Simulation summary

| compound | space group | case | measured | functional | result |
|---|---|---|---|---|---|
| Ca3SbN | P63/mmc | (10-10) surface | - | r2SCAN+rVV10 | ionization potential (IP) 3.69 eV |
| Nb2MnMg2O8 | C2/c, #15 | - | - | r2SCAN+U | phonon mean free path at 50% cumulative lattice thermal conductivity at 300 K (BTE, r2SCAN+U) 27.4 nm; r2SCAN+U BTE 4ph share of heat-carrying phonon scattering at T = 300 K 6.0 % |
| AuSmAs2 | Pnma, #62 | - | - | r2SCAN | atomic volume 21.4 Å³/atom |
| In11Cu9Se20 | I-4, #82 | - | - | r2SCAN+rVV10, without spin-orbit coupling, averaged at 300 K, over all directions | avg. m_h* 2.22 m0 |
| Zn2SiO5 | Imm2, #44 | - | - | Boltzmann equation in r2SCAN | fractional contribution of intermode tunnelling to κ_ph at T = 300 K from the phonon Boltzmann equation in r2SCAN 3.79 %; r2SCAN anisotropy ratio (max/min) of the lattice thermal conductivity κ_L at 300 K 1.29; minimum over directions of the r2SCAN lattice thermal conductivity (LTC) at 300 K 5.82 W/(m K); mean relative phonon linewidth at 300 K (r2SCAN) 2.3 %; Tr(κ_L)/3 at 300 K from DFT (r2SCAN) and the Boltzmann transport equation 6.83 W/(m K) |
| half-Heusler NiScSb | - | - | - | r2SCAN | density 6.67 g/cm3; energy relative to competing phases -238 meV per atom; E_coh 4.71 eV per atom |
| Sm8Sb3O8 | C2/m, #12 | - | - | r2SCAN | density 7.30 g/cm3; energy relative to competing phases 11 meV per atom; DOS at E_F 0.06 per eV per atom |
| MgNd2 | Cmcm, #63 | - | - | r2SCAN | width of the photon-energy interval showing hyperbolic behaviour 0.00 eV; C* value in CIELAB colour space 2; L* 81.9; redness (a*) 2; b* value -1; minimum ħω_p over polarizations 1.72 eV |
| La3WO9B | P6_3, #173 | - | - | HSE06 | lattice thermal conductivity along the a axis at 300 K from the Boltzmann transport equation with HSE06 1.69 W/(m K); κ_ph,b (300 K, HSE06 BTE) 1.69 W/(m K); phonon thermal conductivity along c at 300 K from Boltzmann transport calculations with the HSE06 hybrid functional 1.98 W/(m K); phonon mean free path at which the normalized cumulative κ_L reaches 0.5 (BTE with HSE06, T = 300 K) 19.5 nm; HSE06-BTE average κ_lat at 300 K with no isotope scattering 1.85 W/(m K); HSE06-BTE ratio of four-phonon to total scattering for heat-conducting modes at T = 300 K 9.0 % |
| eta-V3Zr3N | - | - | - | r2SCAN | intermediate principal plasma energy normalized to the largest 0.93; flat-surface solar absorptance 40 %; visible light transmission (VLT) at 10 nm film thickness 20 %; localized surface plasmon resonance quality factor −ε_1/ε_2 at 633 nm 0.03; optical reflectivity at a wavelength of 633 nm 57 %; reflectance difference between polarizations at 633 nm 1 points |
| Tc2WSi | Fm-3m, #225 | - | - | r2SCAN | atomic volume 14.0 Å³/atom |
| Ga2BaO4 | P6_3, #173 | temperature: 300, mass of: Ga, mass: 27.0 | - | Boltzmann equation in r2SCAN, with Ga's mass set to 27 | mean relative phonon linewidth at 300 K (BTE, r2SCAN, one element's mass changed) 4.44 %; wave-like tunneling fraction of the lattice thermal conductivity at 300 K from the Boltzmann transport equation in r2SCAN with the mass of one element altered 53.69 %; Γ_4ph/Γ_total of heat-carrying phonons at 300 K (r2SCAN, BTE, mass of one element changed) 20.9 %; mean free path above which phonons carry half of the heat at 300 K (Boltzmann transport equation, r²SCAN, altered mass for one element) 14.3 nm |
| CuRa2O2Cl | R-3m, #166 | - | - | BSE on r2SCAN | linear dichroism in O K-edge XAS 1.39 Mb; Bethe-Salpeter exciton binding energy E_b of the first O 1s absorption peak 1.2 eV |
| BeZnO2 | Pna2_1, #33 | - | - | HSE06 | computed E_g 4.82 eV |
| Al2Co15Y2 | R-3m, #166 | - | - | PBEsol | average phonon-limited current spin polarization 88 %; highest spin polarisation of the phonon-limited conductivity along any direction 90 %; magnitude of the mean spin polarization P of the phonon-limited conductivity 88 %; phonon contribution to the resistivity at T = 300 K along the best-conducting axis 29.15 μΩ cm |
| HfScGe4 | Amm2, #38 | - | - | r2SCAN | bulk modulus 101 GPa |
| pyrite-type SnN2 | - | - | - | r2SCAN+rVV10 | net magnetization 0.00 μ_B/atom |
| scheelite SrWO4 | I41/a | - | formation enthalpy -1639 kJ/mol, or -2.832 eV/atom (298 K, Barin's thermochemical tables) | r2SCAN | formation enthalpy -2.89 eV per atom |
| Nb3As | P42/n | - | - | r2SCAN | modulus of elasticity in shear 68 GPa; elastic modulus (E) 182 GPa |
| Na2SeO4 | P21/c | - | - | evGW0 | computed E_g 5.04 eV |
| Zn3Rh4As | P4/mmm, #123 | - | - | r2SCAN | modulus of elasticity in shear 76 GPa; elastic modulus (E) 203 GPa |
| sillenite-type Bi12SiO20 | - | - | - | G₀W₀@r2SCAN (with r2SCAN's spin-orbit coupling added) | smallest direct bandgap in single-shot GW (G₀W₀) with spin–orbit effects 3.77 eV; computed G₀W₀+SOC gap difference E_g(direct) − E_g(fundamental) 0.23 eV |
| Zr8O3N2 | R-3m, #166 | - | - | Meep, on r2SCAN | wire-grid polarizer extinction ratio at 248 nm 27.0 dB; wire grid polarizer transmission (248 nm) 44 % |
| VMnLiF6 | P321, #150 | - | - | HSE06, on the structure from r2SCAN+U, of the electrons alone, at long wavelengths | birefringence 0.001; RI 1.532 |
| stannite-type GaZn2CuSe4 | - | - | - | an optimally tuned hybrid with spin-orbit coupling | computed E_g 2.17 eV |
| V2CeO5 | Cmcm, #63 | (011) slab | - | r2SCAN | work function 4.41 eV |
| CoBaCsF6 | F-43m, #216 | - | - | r2SCAN+U | density 5.04 g/cm3; energy relative to competing phases 36 meV per atom |
| AlFe3Sc2 | P6_3/mmc, #194 | (0001) slab | - | r2SCAN | surface energy γ 1.99 J/m2 |
| MgTiIn2 | P4/mmm | gap: HSE06 | - | Meep, on r2SCAN | two-pitch best-focus delta of the mask 16.7 nm; contrast of the reticle's dense line/space pattern 91.8 % |
| Sr2GaTaO6 | I4/m | - | - | r2SCAN | phonon thermal conductivity κ_ph in the direction where it is highest, from the Boltzmann equation with r2SCAN at 300 K 5.02 W/(m K); increase in κ_L from natural abundance to isotopically pure at 300 K in r2SCAN 0.2 % |
| Fe2HoSi2 | I4/mmm, #139 | - | - | r2SCAN, with independent particles | film extinction coefficient at 365 nm 2.12; film RI at 365 nm 2.70 |
| Cs2SiSe3 | C2/m, #12 | - | - | r2SCAN+rVV10 | bulk modulus 16 GPa |